{"formula": "TaWS4", "sg": "P-6m2", "xc": "r²SCAN+D3(BJ)", "a-axis lattice constant [Å]": 3.245, "lattice constant c [Å]": 12.30}
{"formula": "α-quartz SiO2", "sg": "P3121", "lab value": "formation enthalpy = -910.94 kJ/mol (alpha, 298 K)", "xc": "BLYP", "remark": "doubtful: it includes the strain energy of another functional's geometry", "heat of formation [eV per atom]": -2.88}
{"formula": "Nb4TaHfN6", "sg": "Pm", "case": "neutral vacancy on the N sublattice (next to 1 Hf, 3 Nb and 2 Ta), 24-atom host supercell", "xc": "r²SCAN+SOC", "N(E) within ~0.4 eV of E_F [states/eV per atom]": 0.284}
{"formula": "Hf2N2ClBr", "sg": "R3m", "case": "2D sheet, 3-layer slab", "xc": "LDA", "cleavage energy E_cl [J/m2]": 0.21}
{"formula": "ordered Mg0.25Cd0.75O", "sg": "Pm", "xc": "WC", "heat of formation [eV per atom]": -1.45}
{"formula": "Hg2Zn3S5", "sg": "R3m", "xc": "PET-OMat-S (machine-learned potential)", "G_Hill [GPa]": 23.57, "polycrystalline Young's modulus (Hill) [GPa]": 62.36, "Poisson's ratio (Hill)": 0.323, "aggregate compressional wave velocity V_P [km s⁻¹]": 4.036, "shear sound speed (polycrystalline) [km s⁻¹]": 2.065, "Debye temperature Θ_D from the average sound velocity [K]": 243.0}
{"formula": "Bi2Te3", "case": "2D sheet", "xc": "HSEsol", "calculated width of the largest electronic gap close to E_F [eV]": 1.320, "calculated E_LUMO − E_HOMO [eV]": 1.320}
{"formula": "SnCdTe3", "sg": "R3m", "case": "(11-20) surface plane, 4.4-Å-thick slab", "xc": "PET-OMat-S (machine-learned potential)", "γ_surf [J/m2]": 0.00}
{"formula": "θ-Al2O3", "sg": "C2/m", "case": "(100) surface plane, 11.4-Å-thick slab", "xc": "PBE+D3(BJ)", "E_vac − E_VBM [eV]": 6.84}
{"formula": "ordered MoSe0.75Te1.25", "sg": "P3m1", "case": "Sb on the Mo site (site 1 of 4), substitution level 1/12", "xc": "rev-vdW-DF2", "calculated E_LUMO − E_HOMO [eV]": 0.000}
{"formula": "ordered Ga0.5Al0.5N", "sg": "Pmn2_1", "case": "(100) surface plane, 9.4-Å-thick slab", "xc": "PBE+D3(BJ)", "calculated VBM–CBM gap [eV]": 2.51}
{"formula": "Cd2CaP2", "sg": "P-3m1", "case": "(11-20) surface plane, 6.4-Å-thick slab", "lab value": "bulk Cd2CaP2 (P-3m1): band gap = 1.58 eV (powder, photoluminescence)", "xc": "PBE+D3", "calculated VBM–CBM gap [eV]": 0.56}
{"formula": "rutile VO2", "case": "(001) surface plane, 5.7-Å-thick slab", "xc": "GGA-PBE", "nearest-neighbor distance averaged over all atoms [Å]": 1.782, "z_max − z_min of the slab's atomic positions [Å]": 4.490, "minimum nearest-neighbour distance [Å]": 1.750}
{"formula": "Ga3PAs2", "sg": "I-4m2", "xc": "MACE-MPA-0 (machine-learned potential)", "cell volume per atom [Å3/atom]": 22.7}
{"formula": "InSc2YN4", "sg": "I-4m2", "case": "(100) surface plane, 6.9-Å-thick slab", "xc": "GGA-PBEsol", "nearest-neighbor distance averaged over all atoms [Å]": 2.215, "z_max − z_min of the slab's atomic positions [Å]": 4.710, "minimum nearest-neighbour distance [Å]": 2.154}
{"formula": "SnCs2I6", "sg": "Fm-3m", "case": "(111) surface plane, 20.0-Å-thick slab", "xc": "PBE+D3", "remark": "doubtful: it includes the strain energy of another functional's geometry", "γ_surf [J/m2]": 0.17}
{"formula": "alpha-Sn", "case": "neutral interstitial Cu atom, 32-atom host supercell", "xc": "GGA-PBE", "largest atomic shift in the host crystal [Å]": 0.039}
{"formula": "YKS2", "sg": "R-3m", "xc": "HSE06@PBE", "calculated min. direct gap [eV]": 4.197}
{"formula": "VTiSi4", "sg": "P2_1/m", "case": "(010) surface plane, 5.3-Å-thick slab", "xc": "PET-OMat-S (machine-learned potential)", "γ_surf [J/m2]": 1.66}
{"formula": "GaSe", "sg": "P-6m2", "case": "sheet, 2 layers", "lab value": "GaSe (phase not stated): electron affinity = 3.35 eV", "xc": "HSE06@PBE", "electron affinity (EA) [eV]": 3.64}
{"formula": "ZnK4P2", "sg": "R-3m", "case": "neutral vacancy on the P sublattice, +1% biaxial strain in the (0001) plane, 28-atom supercell", "xc": "GGA-PBEsol", "avg. 1NN radial relaxation around the defect (+ outward, − inward) [Å]": -0.384, "largest atomic shift in the host crystal [Å]": 0.384}
{"formula": "Zr2HfN3", "sg": "P-3m1", "case": "(10-10) surface plane, 11.0-Å-thick slab", "xc": "LDA", "calculated VBM–CBM gap [eV]": 0.00}
{"formula": "Ga2InAl2P3As2", "sg": "Cm", "case": "(010) surface plane, 4.0-Å-thick slab", "xc": "GGA-PBE", "calculated VBM–CBM gap [eV]": 1.90}
{"formula": "BiAuTe4", "sg": "P2/m", "case": "(100) surface plane, 17.6-Å-thick slab", "xc": "GGA-PBE", "calculated VBM–CBM gap [eV]": 0.00}